DFT results

LuPrSe3 in Cmcm by optB86b-vdW (remark: 4f levels left out) → calculated E_g 0.4 eV [experiment: optical gap 1.56 eV (at an unstated temperature, by diffuse reflectance)]
cubic spinel germanium nitride by HSE06+D3 → calculated E_g 3.6 eV
barium manganese arsenide in I4/mmm, on the r2SCAN structure by mTASK → calculated E_g 1.2 eV [experiment: band gap 0.86 eV (single crystal, infrared transmission)]
pyrochlore Ta2Sn2O7, on the r2SCAN structure by G₀W₀@r2SCAN → calculated E_g 2.6 eV
Th2Se5 in Pbcn, on the r2SCAN structure by DD-r2SCANH with spin-orbit coupling → calculated E_g 1.2 eV
KAsSe2 in Cc by revTPSS → calculated E_g 1.8 eV
Heusler Ru2TiSn in Fm-3m by MS2 → calculated E_g 0.3 eV
natisite-type TiLi2GeO5 by DFT-PBE → calculated E_g 3.6 eV
Cs2CdSn3Se8 in P212121, on the r2SCAN+rVV10 structure by DFT-HSE06 → calculated E_g 2.0 eV [experiment: band gap 2.16 eV (orthorhombic)]
delafossite cuprous chromite by r2SCAN0 → calculated E_g 4.4 eV [experiment: band gap 3.2 eV]
tetragonal sodium borohydride in P4_2/nmc by PBE0 → calculated E_g 8.4 eV
FeGa3 in P42/mnm, on the r2SCAN structure by DD-RSH-CAM with spin-orbit coupling → calculated E_g 0.7 eV
ZnB12O14(OH)10 in P21/c by rVV10 → calculated E_g 5.5 eV
NaAsSe2 in Pbca by PBE0 → calculated E_g 2.5 eV [experiment: NaAsSe2 (Pc): band gap 1.75 eV (powder, optical absorption edge)]
rock-salt barium oxide in Fm-3m, on the r2SCAN structure by G₀W₀@HSE06 → calculated E_g 4.3 eV [experiment: band gap 4.2 eV (single crystal)]
rhombohedral titanium trifluoride by DFT-r2SCAN → calculated E_g 0.2 eV